First-principles data

crystal, symmetry, expt., method, volume [Å³ per atom]
Zn4TaTi, P4/mmm, -, GGA-PBEsol, 14.6
MnGa2S4, I-4, MnGa2S4 (C2/c): volume = 20.77 Å³/atom (diffraction), r²SCAN, 21.9